AlSb (space group P42/mnm) (-0.5% uniaxial strain along [110]) was studied in PBEsol, where its atomic volume equals 30.8 Å^3/atom. In the lab, unstrained AlSb (F-43m) shows a volume of 28.86 Å³/atom (diffraction).
Within SG4, Sc$_{2}$GaN$_{3}$ (space group Immm, no. 71) (biaxial ε$_{∥}$ = +2.4%, (001) plane) is found to have a strain energy per atom of 16.95 meV per atom and an average of the two in-plane principal stresses (tension taken as positive) of 10.51 GPa.
ordered Na$_{0.5}$Li$_{0.5}$BeAs (space group P$\bar{3}$m1, no. 164) was studied in PBEsol, where its minimum optical phonon frequency ω$_{min}$ at the Γ point (imaginary modes negative) equals 74.72 cm⁻¹, its average ε$_{∞}$ equals 9.647 and its static refractive index n(0) averaged over directions equals 3.106.
TiNb$_{2}$Mo$_{3}$ (space group Cmm2, no. 35) (biaxial ε$_{∥}$ = +1.2%, (100) plane) was studied in r2SCAN, where its lattice constant a equals 3.165 Å, its cell parameter along the b axis equals 4.595 Å, its unit-cell parameter c equals 13.83 Å, its ρ equals 8.611 g/cm³, its average distance from each atom to its closest neighbor equals 2.733 Å and its shortest bond length from Mo to its first coordination sphere equals 2.697 Å.
Within mBEEF, SrCu2P4 (space group I4/mmm) (remark: doubtful: it includes the strain energy of another functional's geometry) is found to have a formation energy of -0.39 eV per atom.
PdAl$_{2}$ (space group P$\bar{6}$2m, no. 189) was studied in PET-OMAD-S (machine-learned potential), where its G$_{H}$ equals 57.16 GPa, its VRH-averaged elastic modulus E equals 149.2 GPa, its energy relative to the Fm$\bar{3}$m phase equals -39.10 meV per atom, its Poisson's ratio ν$_{H}$ in the Hill approximation equals 0.305, its v$_{L}$ (polycrystal) equals 5.845 km/s and its polycrystalline shear wave velocity equals 3.098 km/s.
Within PBEsol, Ti5Fe (space group P4/mmm) is found to have a minimum optical phonon frequency ω$_{min}$ at the Γ point (imaginary modes negative) of 92.89 cm⁻¹.
Within DD-r2SCANH, NaAg$_{2}$ScCl$_{6}$ (space group R$\bar{3}$, no. 148) ([1$\bar{1}$00] axis strained uniaxially by -1%) is found to have a calculated minimum direct band gap of 6.141 eV.